Simulation summary

triclinic InBiTa$_{2}$O$_{8}$ [No. 2], -0.8% biaxial strain in the (001) plane
functional: MACE-MPA-0 (machine-learned potential)
remark: without LO-TO splitting
highest optical phonon frequency at Γ: 830 1/cm

monoclinic SrPbC$_{4}$N$_{4}$S$_{4}$ [No. 5]
functional: DFT (PBEsol)
remark: without LO-TO splitting
highest optical phonon frequency at Γ: 2039 1/cm

tetragonal Na$_{2}$GeN$_{2}$ [No. 139], +1.5% biaxial strain in the (100) plane, other dimensions held
functional: DFT (PBEsol)
remark: without LO-TO splitting
highest optical phonon frequency at Γ: 940 1/cm

monoclinic Hg$_{2}$Ge$_{2}$P$_{3}$Sb [No. 5], on the lattice of Cd2Ge2P3Sb
functional: r2SCAN meta-GGA
remark: without LO-TO splitting
highest optical phonon frequency at Γ: 361 1/cm

tetragonal TiNbO$_{4}$ [No. 119], -2% uniaxial strain along [001]
functional: DFT (PBEsol)
remark: without LO-TO splitting
highest optical phonon frequency at Γ: 591 1/cm

hexagonal NaBaAs [No. 194]
functional: PET-OMat-S (machine-learned potential)
remark: without LO-TO splitting
highest optical phonon frequency at Γ: 168 1/cm

trigonal Y$_{2}$In$_{3}$Ga$_{3}$N$_{8}$ [No. 156]
functional: PET-OMAD-S (machine-learned potential)
remark: without LO-TO splitting
highest optical phonon frequency at Γ: 687 1/cm

trigonal Sc$_{2}$InAl$_{3}$N$_{6}$ [No. 164], +1.6% biaxial strain in the (0001) plane
functional: DFT (PBEsol)
remark: without LO-TO splitting
highest optical phonon frequency at Γ: 712 1/cm

monoclinic Li$_{2}$LaScTe$_{4}$ [No. 10]
functional: PET-MAD-S 1.6 (machine-learned potential)
remark: without LO-TO splitting
highest optical phonon frequency at Γ: 249 1/cm

wurtzite gallium mononitride [No. 186], +6.75% shear strain between [1-100] and [11-20]
functional: HISS
remark: without LO-TO splitting
highest optical phonon frequency at Γ: 744 1/cm
observed: unstrained GaN (P63mc): highest zone-centre phonon = 692 cm⁻¹ (300 K, inelastic x-ray scattering)

Ba2MgH6 [Fm-3m]
functional: r2SCAN+D3(BJ)
remark: without LO-TO splitting
highest optical phonon frequency at Γ: 1272 1/cm

NaCdPS4 [I-4]
functional: MACE-MPA-0 (machine-learned potential)
remark: without LO-TO splitting
highest optical phonon frequency at Γ: 490 1/cm

monoclinic ordered AlSe$_{0.5}$S$_{0.5}$ [No. 10]
functional: r2SCAN meta-GGA
remark: without LO-TO splitting
highest optical phonon frequency at Γ: 479 1/cm

tetragonal CaCo$_{2}$Ge$_{2}$ [No. 139], on the lattice of BaCo2Ge2
functional: HSE06 hybrid DFT
remark: without LO-TO splitting
highest optical phonon frequency at Γ: 288 1/cm

tetragonal Mg$_{2}$AgInSe$_{4}$ [No. 121], +1.5% biaxial strain in the (100) plane, other dimensions held
functional: HSE06 hybrid DFT
remark: without LO-TO splitting
highest optical phonon frequency at Γ: 267 1/cm

orthorhombic CuC$_{2}$N$_{3}$ (copper(I) dicyanamide) [No. 63], +1% biaxial strain in the (010) plane
functional: DFT-LDA
remark: doubtful: it relaxed to a cell whose proportions differ from the given one's by over 8%; without LO-TO splitting
highest optical phonon frequency at Γ: 2405 1/cm
observed: unstrained CuC2N3 (Cmcm): highest zone-centre phonon = 2294 cm⁻¹ (powder, Raman and infrared spectroscopy)